{"compound": "C4Si3Ta", "space_group": "P3m1", "method": "DFT-LDA", "remark": "doubtful: the average over energy may be far from the value at the Fermi level itself, and can even change the other way", "density of states within about 0.4 eV of the Fermi energy [states/eV per atom]": 0.156}
{"compound": "ordered Ge0.25Si0.75O2", "space_group": "Cmmm", "system": "ε_biax = -0.8% in the (001) plane", "method": "TPSS", "harmonic mean of the directional hole effective masses [m_e]": 1.226, "strain energy [meV per atom]": 1.786, "mean in-plane stress (negative in compression) [GPa]": -4.029}
{"compound": "As2Ni4Zr", "space_group": "P4_2/mnm", "system": "ε_biax = +1% in the (001) plane", "method": "r2SCAN meta-GGA", "calculated band gap [eV]": 0.00}
{"compound": "hcp zinc", "space_group": "P6_3/mmc", "system": "under 15 GPa pressure", "method": "r2SCAN meta-GGA", "density of states within about 0.2 eV of the Fermi energy [states/eV per atom]": 0.164, "mean carrier speed at the Fermi energy [10⁵ m/s]": 12.82}
{"compound": "LaZn", "space_group": "Pm-3m", "method": "DFT (PBEsol)", "single-crystal elastic constant C44 [GPa]": 39.22, "Poisson's ratio νH in the Hill approximation": 0.284, "polycrystalline longitudinal sound velocity [km/s]": 3.632, "vt (polycrystal) [km/s]": 1.994, "Debye temperature from elastic wave velocities [K]": 226.0}
{"compound": "CdH6Pt", "space_group": "R-3m", "method": "PET-MAD-S 1.6+D3(BJ) (machine-learned potential)", "single-crystal elastic constant C44 [GPa]": 7.99, "Poisson's ratio νH in the Hill approximation": 0.243}
{"compound": "AgIn2", "space_group": "R-3m", "method": "DFT (PBE)", "ρλ figure of merit for basal-plane transport [10⁻¹⁶ Ω m²]": 7.873, "(ρλ)_c [10⁻¹⁶ Ω m²]": 9.918}
{"compound": "Na4SnO4", "space_group": "P-1", "system": "-4.5% uniaxial strain along [001]", "method": "DFT (PBEsol)", "a-axis lattice constant [Å]": 5.949, "lattice parameter b [Å]": 5.950, "c-axis lattice parameter [Å]": 8.449, "mass per unit volume [g cm⁻³]": 3.442, "mean nearest-neighbor separation [Å]": 2.119, "shortest Na–neighbor distance in the first coordination shell [Å]": 2.260}
{"compound": "Al4Cu2IrNi3", "space_group": "P3m1", "method": "PET-OMat-S (machine-learned potential)", "remark": "without LO-TO splitting", "highest-frequency Γ mode without LO–TO splitting [cm⁻¹]": 380}
{"compound": "bismuth monoiodide (BiI)", "space_group": "Pm-3m", "method": "PET-OMAD-S (machine-learned potential)", "remark": "doubtful: it includes the strain energy of another functional's geometry", "heat of formation [eV per atom]": 0.07, "experiment": "BiI (C2/m): formation enthalpy -13.33 kcal/mol (298 K)"}
{"compound": "beta-InSe", "space_group": "P63/mmc", "system": "+1.6% biaxial strain in the (0001) plane, other dimensions held", "method": "MACE-MPA-0+D3(BJ) (machine-learned potential)", "strain energy [meV per atom]": 4.298, "mean in-plane stress (negative in compression) [GPa]": 1.357}
{"compound": "Al5N6Sc", "space_group": "C2/m", "system": "uniaxial strain ∥ [010]: -2%", "method": "DFT (PBEsol)", "harmonic mean of the directional hole effective masses [m_e]": 0.604, "strain energy [meV per atom]": 5.673, "applied uniaxial stress (σ > 0 for tension) [GPa]": -10.36}
{"compound": "wurtzite AlP", "space_group": "P63mc", "system": "+1% uniaxial strain along [1-100]", "method": "GFN1-xTB (tight binding)", "strain energy [meV per atom]": 0.673, "applied uniaxial stress (σ > 0 for tension) [GPa]": 1.002}
{"compound": "rhenium ditelluride (ReTe2)", "space_group": "P-3m1", "method": "rVV10", "volume [Å³ per atom]": 26.7}
{"compound": "AgAuBi2K4", "space_group": "C2/m", "system": "ε_biax = +0.5% in the (100) plane", "method": "DFT (PBE)", "harmonic mean of the directional hole effective masses [m_e]": 1.142, "strain energy [meV per atom]": 0.079, "mean in-plane stress (negative in compression) [GPa]": 0.110}
{"compound": "ordered Si0.5Sn0.5", "space_group": "P6_3mc", "method": "DFT (PBEsol)", "volume [Å³ per atom]": 26.9}
{"compound": "ordered MoSe0.5S1.5", "system": "two-dimensional crystal, uniaxial strain of +1.6% parallel to the shortest primitive vector", "method": "PW91", "harmonic mean of the directional hole effective masses [m_e]": 0.592}
{"compound": "B2 AlCo", "method": "DFT (PBEsol)", "remark": "without LO-TO splitting", "highest-frequency Γ mode without LO–TO splitting [cm⁻¹]": 341}
{"compound": "Li2TaNbO6", "space_group": "R-3", "system": "+2.25% shear strain between [11-20] and [1-100]", "method": "DFT (PBE)", "mean nearest-neighbor separation [Å]": 1.994, "shortest Ta–neighbor distance in the first coordination shell [Å]": 1.995, "largest Ta–ligand distance in the first coordination shell [Å]": 2.007}
{"compound": "ordered Sc0.5Al0.5N", "space_group": "Cm", "system": "uniaxial strain ∥ [001]: +1.5%", "method": "DFT (PBE)", "effective mass of electrons [m_e]": 1.42}
{"compound": "Al2GaInOS5", "space_group": "P1", "system": "(001) in-plane biaxial strain of +3%, no out-of-plane cell relaxation", "method": "DFT (PBEsol)", "remark": "doubtful", "harmonic mean of the directional hole effective masses [m_e]": 1.055}
{"compound": "Br2Cs2I4Sn", "space_group": "Imm2", "system": "uniaxial strain ∥ [001]: -0.8%", "method": "HSE06@PBE", "calculated band gap [eV]": 1.25, "experiment": "Br2Cs2I4Sn (alloy, Fm-3m): band gap 1.4 eV (film, from diffuse reflectance spectra)"}
{"compound": "PtS4Sn", "space_group": "P2/m", "method": "PBE0@PBE", "calculated band gap [eV]": 1.94}
{"compound": "ordered Al0.5Ga0.5Sb", "space_group": "P-4m2", "method": "DFT (PBEsol)", "mass per unit volume [g cm⁻³]": 4.901, "mean nearest-neighbor separation [Å]": 2.653, "a-axis lattice constant [Å]": 4.337, "c-axis lattice parameter [Å]": 6.127, "mean distance d_avg of the 4 nearest atoms from the Sb site [Å]": 2.655}